Simulation summary

PET-MAD-S 1.6 (machine-learned potential) run on monoclinic ordered Sn₀.₅Ge₀.₅Se₀.₁₂₅Te₀.₈₇₅ (No. 8), -2.25% (100) biaxial strain finished: mean atomic volume = 30.3 Å^3/atom
DFT-PBEsol run on half-Heusler PdSnZr, +0.75% (111) biaxial strain finished: mean atomic volume = 21.1 Å^3/atom [experiment: unstrained PdSnZr (F-43m): volume 21.05 Å³/atom (diffraction)]
DFT-PBEsol run on cubic ordered In₀.₇₅Ga₀.₂₅N (No. 215) finished: mean atomic volume = 14.4 Å^3/atom
DFT-r2SCAN run on tetragonal CuGaS₂ (No. 123), uniaxial strain ε = +3% along [001] finished: mean atomic volume = 15.9 Å^3/atom [experiment: unstrained CuGaS2 (I-42d): volume 18.75 Å³/atom (diffraction)]
DFT-PBEsol run on AlCNb₂ MAX phase (No. 194) finished: mean atomic volume = 14.3 Å^3/atom
PET-MAD-S 1.6 (machine-learned potential) run on Ba2TiSnO6 (P4mm) finished: mean atomic volume = 13.6 Å^3/atom
DFT-PBEsol run on hexagonal ordered Ba₀.₅Sr₀.₅VO₃ (No. 187), spin-polarized, FM finished: mean atomic volume = 12.9 Å^3/atom
rSCAN run on rock-salt GeSe (No. 225) finished: mean atomic volume = 22.1 Å^3/atom [experiment: GeSe (Pnma): volume 22.57 Å³/atom (diffraction)]
DFT-PBE run on orthorhombic MoSi₆W₂ (No. 69), uniaxial strain ε = +1.6% along [010] finished: mean atomic volume = 13.8 Å^3/atom
DFT-PBE run on Zn3S2Se (P3m1), at 4 GPa finished: mean atomic volume = 20.2 Å^3/atom
PET-OMat-S (machine-learned potential) run on cubic ReO3 (Pm-3m) finished: mean atomic volume = 13.6 Å^3/atom [experiment: volume 13.02 Å³/atom (diffraction)]
SevenNet-0 (machine-learned potential) run on low-temperature monoclinic BiO₄P finished: mean atomic volume = 12.8 Å^3/atom [experiment: BiO4P (P21/m): volume 13.44 Å³/atom (diffraction)]